{"formula": "orthorhombic BaZnF₄ (110)/orthorhombic ZnAs (010)", "xc": "r2SCAN+rVV10 with HSE06 band edges", "valence band lineup (BaZnF₄ measured from ZnAs) [eV]": -4.08, "conduction band lineup (BaZnF₄ measured from ZnAs) [eV]": 2.17}
{"formula": "trigonal IrHgTlF₆", "sg": "P3̄1c, No. 163", "xc": "r2SCAN", "principal EFG component V_zz at the Ir site [×10²¹ V/m²]": -6.19, "asymmetry parameter η of the Ir EFG tensor": 0.00, "Ir NQCC (absolute value) [MHz]": 122, "highest-frequency Ir NQR line [MHz]": 61.1}
{"formula": "melt-quenched amorphous Ge₀.₄₉Te₀.₄As₀.₁₁", "xc": "r2SCAN with HSE06's shift", "remark": "a learned potential made the glass; this method failed a lab check: Tauc gap, between like materials", "computed optical band gap E_g from the Tauc plot [eV]": 0.344}
{"formula": "InAlAs₂ channel with an a-SrO dielectric", "xc": "r2SCAN", "remark": "a learned potential made the glass; this method failed its lab check", "insulator mass density ρ [g/cm^3]": 4.264, "electronic contribution to the insulator's dielectric constant": 3.365}
{"formula": "monoclinic CrAg₂SrF₈", "sg": "P2/m, No. 10", "xc": "r2SCAN", "mean-field ordering temperature [K]": 107, "asymptotic Curie temperature [K]": 107, "magnon bandwidth [meV]": 40, "D_sw [meV Å²]": 165, "exchange stiffness constant A_ex [pJ/m]": 0.78}
{"formula": "zircon-type ytterbium phosphate", "xc": "r2SCAN", "total magnetic moment per atom [Bohr magnetons per atom]": 0.17}
{"formula": "cubic CoNi₅Se₈", "sg": "F4̄3m, No. 216", "xc": "r2SCAN", "Curie point [K]": 572, "mean-field ordering temperature [K]": 655, "asymptotic Curie temperature [K]": 655, "magnon bandwidth [meV]": 244}
{"formula": "pyrochlore Re₂Cd₂O₇", "xc": "optB88-vdW", "atomic volume [Å^3/atom]": 12.5, "measured": "volume 12.13 Å³/atom (diffraction)"}
{"formula": "tetragonal IrMnTi₄", "sg": "P4/mmm, No. 123", "xc": "r2SCAN + spin-orbit coupling", "magnetic anisotropy energy density [MJ/m³]": 0.041, "E_MCA [meV per magnetic atom]": 0.023}
{"formula": "monoclinic lithium tetrafluoroaurate", "sg": "C2/c, No. 15", "case": "197Au Mössbauer spectroscopy", "xc": "r2SCAN", "quadrupole splitting ΔE_Q of Au [mm/s]": -2.39, "principal EFG component V_zz at the Au site [×10²¹ V/m²]": -22.3, "asymmetry parameter η of the Au EFG tensor": 0.22}
{"formula": "Ti3Fe2Ag", "sg": "P4/mmm", "xc": "r2SCAN + spin-orbit coupling", "m_orb(Fe) for M ∥ c [Bohr magnetons]": 0.030, "Fe orbital moment for magnetization along the a axis [Bohr magnetons]": 0.030}
{"formula": "monoclinic Al₂Cu₂Te₃Se", "sg": "C2, No. 5", "case": "neutral Vac(Al), Al-rich conditions", "xc": "r2SCAN+rVV10", "remark": "ends as Cu on Al's site beside a vacancy of Cu", "formation enthalpy [eV]": 2.01}
{"formula": "tetragonal Ga₂SbP", "sg": "I4̄2d, No. 122", "case": "Sbᵢ, growth conditions giving the lowest defect formation energy", "xc": "r2SCAN with HSE06 band edges", "remark": "further charges may be stable", "E_form at the VBM (q = +1) [eV]": 3.01, "E_form at the VBM (q = 0) [eV]": 3.73, "E_form at the VBM (q = -1) [eV]": 4.33}
{"formula": "triclinic IrNa₄O₅", "sg": "P1̄, No. 2", "case": "193Ir Mössbauer spectroscopy", "xc": "r2SCAN", "quadrupole splitting ΔE_Q of Ir [mm/s]": -2.99, "principal EFG component V_zz at the Ir site [×10²¹ V/m²]": -19.0, "asymmetry parameter η of the Ir EFG tensor": 0.36}
{"formula": "TiW", "sg": "Fd-3m", "xc": "r2SCAN", "Curie point [K]": 166}
{"formula": "X1-lutetium oxyorthosilicate", "case": "neutral Vac(Si), Si-rich conditions", "xc": "r2SCAN", "defect formation energy (no ionic relaxation) [eV]": 15.46, "Δμ_tot [Bohr magnetons]": 2}